DFT results

formula & space group & case & experiment & method & remark & result \\
\hline
ZrPtS2Se2 & - & 2D slab, uniaxial strain of +3% parallel to the shortest primitive vector & - & WC & - & theoretical band gap 0.61 eV \\
ordered Ga0.5Al0.5P & R3m & - & - & r²SCAN & - & reciprocal of the direction-averaged inverse hole effective mass 0.282 m_0 \\
VO2 & I41/amd & - & - & PET-OMat-S (machine-learned potential) & - & ΔE (vs. C2/m phase) 33.24 meV per atom \\
CrTi3ZrN5 & I4mm & biaxially strained by -1.6% in the (001) plane & - & r2SCAN+rVV10 & - & magnetic moment 0.23 μB/atom \\
ScIn3O6 & Cm & - & - & GGA-PBEsol & - & conduction-band effective mass 0.24 m_0 \\
ordered MoS1.25Se0.25Te0.5 & Cm & biaxially strained by +1.5% in the (100) plane & - & rev-vdW-DF2 & - & energy relative to the unstrained structure 5.805 meV per atom; mean in-plane stress σ_∥ (positive = tensile) 3.085 GPa \\
ordered Ge0.375Si0.625 & Pm & - & - & B3LYP & - & theoretical lowest direct bandgap 1.946 eV \\
VSi3C4 & P3m1 & - & - & GFN1-xTB (tight binding) & - & volume per atom 11.1 Å3/atom \\
ordered In0.25Ga0.25Al0.5P & Pm & ordered, space group Pm, 46% unlike pairs & - & LDA & - & energy relative to the Pm ordering with 62% unlike pairs 0.062 meV per atom \\
ordered SrHf0.5Zr0.5O3 & Fm-3m & - & - & B3LYP & - & theoretical lowest direct bandgap 5.459 eV \\
carbon (C) & - & 2D slab, +2.4% equibiaxial in-plane strain & - & LDA & - & lowest optical phonon frequency at Γ (imaginary shown as negative) 840.2 cm-1 \\
antifluorite disodium sulfide & - & - & - & GW (G0W0 from PBE) & - & theoretical lowest direct bandgap 4.168 eV \\
Mo4S5Se3 & Cm & -1.2% biaxial strain in the (100) plane & - & PBE+D3(BJ) & - & longest S–neighbour distance in the first coordination sphere 2.399 angstrom; out-of-plane strain ε_⊥ for the (100) orientation 0.452 % \\
spinel tricobalt tetraoxide & - & - & ordered moment 3.4 μB (spinel, for Co, neutron diffraction) & GGA-PBE & not the ground state & maximum spin magnetic moment on a single atom 2.348 μB \\
PtReS4 & P2/m & - & - & rVV10 & doubtful: it includes the strain energy of another functional's geometry & formation energy from the elements -0.34 eV atom⁻¹ \\
ordered Zr0.5Ti0.5Se2 & - & 2D slab, +1.6% equibiaxial in-plane strain & - & LDA & - & lowest optical phonon frequency at Γ (imaginary shown as negative) 39.63 cm-1 \\
Y3InC & Pm-3m & +1.2% biaxial strain in the (110) plane & - & PET-OMat-S (machine-learned potential) & - & volume per atom 24.3 Å3/atom \\
RuO2 & P42/mnm & -3.6% biaxial strain in the (001) plane & - & GGA-PBE & - & electronic density of states near the Fermi level (within about 0.2 eV) 0.502 states/eV per atom \\
open-framework Si (Si24) & Cmcm & - & - & GGA-PBEsol & - & longest Si–neighbour distance in the first coordination sphere 2.375 angstrom \\
paraelectric LiNbO3 & R-3c & at 10 GPa & LiNbO3 (R-3c) at ambient pressure: a = 5.138, c = 13.499 Å (diffraction); LiNbO3 (R3c) at ambient pressure: density 4.63 g/cm³ (single crystal) & GGA-PBE & - & lattice parameter along the a axis 5.122 angstrom; lattice parameter c 13.51 angstrom; calculated density 4.798 g/cm³; average nearest-neighbor distance ⟨d_NN⟩ 1.915 angstrom; shortest center-to-vertex distance in the Nb coordination polyhedron 1.973 angstrom; longest Nb–neighbour distance in the first coordination sphere 1.973 angstrom \\
Ni & Fm-3m & - & volume 10.94 Å³/atom (diffraction) & GGA-PBE & - & volume per atom 10.9 Å3/atom \\
copper (Cu) & Fm-3m & - & volume 11.79 Å³/atom (293 K, diffraction) & optB88-vdW & - & volume per atom 11.8 Å3/atom \\
KYSn2O6 & P4/mmm & - & - & MACE-MPA-0 (machine-learned potential) & without LO-TO splitting & highest-frequency Γ mode without LO–TO splitting 740 cm-1 \\
ordered Zn2Ge0.5Si0.5O4 & I-4 & - & - & SevenNet-l3i5 (machine-learned potential) & - & lowest optical phonon frequency at Γ (imaginary shown as negative) 96.94 cm-1 \\